* SnZnSeTe (P6_3mc, no. 186): r2SCAN+rVV10 volume per atom 29.8 Å^3/atom
* HgAsP (C2), -1.2% uniaxial strain along [010]: PBEsol volume per atom 21.3 Å^3/atom
* Ru3CoAl4 (Cmmm): PET-OMat-S (machine-learned potential) volume per atom 13.1 Å^3/atom
* Ba2CaF6 (I4/mmm, no. 139): r²SCAN volume per atom 16.8 Å^3/atom
* C2N4O4S3 (C2/c), at 4.5 GPa: HSE06+D3(BJ) volume per atom 12.5 Å^3/atom [lab value: C2N4O4S3 (C2/c) at ambient pressure: volume = 15.61 Å³/atom (293 K, diffraction)]
* CaPbGe2O6 (Fm-3m): r²SCAN volume per atom 10.9 Å^3/atom
* HfZrS2Se2 (Pm): r2SCAN+rVV10 volume per atom 24.0 Å^3/atom
* C6HI2N3O6 (C2, no. 5): r2SCAN+D3(BJ) volume per atom 15.1 Å^3/atom